PET-OMat-S (machine-learned potential) gives Cs3LaLu2S6 (cesium lanthanum lutetium sulfide) [Cm] a bulk modulus of 39 GPa.

PET-MAD-S 1.6 (machine-learned potential) predicts that Cu2SnO2 (copper tin oxide) [C2/c] has a shear modulus (Hill average) of 27.39 GPa, a Young's modulus (Hill average) of 73.17 GPa, a Poisson's ratio (Hill average) of 0.336, a longitudinal speed of sound in a polycrystal of 4.048 km/s, a transverse speed of sound in a polycrystal of 2.014 km/s and an elastic Debye temperature of 281.5 K.

r²SCAN+D3(BJ)-ATM gives CaCl6CsSb [P312] (remark: without LO-TO splitting) a top optical phonon of 262 cm⁻¹.

rigid-ion Morse (force field) gives BaSr3O4 (barium strontium oxide) [Pm-3m] (under 2 GPa) a volume of 18 Å³ per atom.

DFT-PBEsol predicts that lithium indium telluride (LiInTe2) [P-3m1] (+0.75% uniaxial strain parallel to [11-20]) has a volume of 26 Å³ per atom.

DFT-HSE06 gives In3AlP4 [R3m] (+1.5% shear strain between [11-20] and [0001]) a computed band gap of 1.9 eV. In experiments on In3AlP4 (alloy, P63mc), the band gap is 2.05 eV (nanostructure, 300 K, cathodoluminescence).

MACE-MPA-0 (machine-learned potential) predicts that PbBi2TiO6 (lead bismuth titanium oxide) [R3] has a lowest optical phonon at the zone centre (negative if imaginary) of 63.89 cm⁻¹.

GFN1-xTB (tight binding) predicts that SnGe3Si8 [P3m1] has a volume of 23 Å³ per atom.

DFT-r2SCAN predicts that CuAu-I ordered As2GaIn (+2% uniaxial strain parallel to [001]) (remark: doubtful: the differences between the cells may be largely numerical noise or rounding; without LO-TO splitting) has a top optical phonon of 242 cm⁻¹.

DFT-PBEsol gives CuGeOP [R3m] an energy of formation of -0.4 eV per atom.

vdW-DF gives InSnF5 [Immm] a mean electron mass of 0.62 electron masses.

mTASK predicts that YGaN2 (yttrium gallium nitride) [I-42d] has a mean electron mass of 0.60 electron masses.

B3PW91 predicts that Be3HgTe4 (beryllium mercury telluride) [P-43m] (biaxially strained by +1.5% in the (110) plane) has a computed smallest direct gap of 2.059 eV.

DFT-r2SCAN predicts that intermetallic Ti2TaZn [P4/mmm] has an energy of formation of -0.1 eV per atom.

SevenNet-0 (machine-learned potential) predicts that NaLi3Sr2O4 (sodium lithium strontium oxide) [Cm] has a transverse speed of sound in a polycrystal of 3.361 km/s and an elastic Debye temperature of 468.8 K.

rSCAN predicts that MoCu2 [I4/mmm] (remark: doubtful: it includes the strain energy of another functional's geometry) has an energy of formation of 0.2 eV per atom.

PET-MAD-S 1.6+D3(BJ) (machine-learned potential) predicts that FSeZn [C2] has a volume of 20 Å³ per atom.

DFT-r2SCAN predicts that PdNiGe (palladium nickel germanide) [P4/nmm] has a density of states within about 0.2 eV of the Fermi level of 0.161 states/eV per atom.

PBEsol+D3 predicts that Ca2AuCuP2 (calcium gold copper phosphide) [P-6m2] has a density of states within about 0.2 eV of the Fermi level of 0.208 states/eV per atom.

MACE-MPA-0 (machine-learned potential) predicts that In3V2NiSe6 [P-62m] has a volume of 23 Å³ per atom.

HISS predicts that RuSn [P63/mmc] (remark: without LO-TO splitting) has a top optical phonon of 206 cm⁻¹.

DFT-PBEsol predicts that L10 IrNb (uniaxial [100] strain of -1.5%, laterally clamped) (remark: without LO-TO splitting) has a top optical phonon of 218 cm⁻¹.

DFT-PBEsol gives InSSeSn [R3m] an elastic Debye temperature of 158.9 K.

MACE-MPA-0 (machine-learned potential) predicts that CaMgSeS [Amm2] (-2.4% uniaxial strain along [010]) (remark: without LO-TO splitting) has a top optical phonon of 322 cm⁻¹.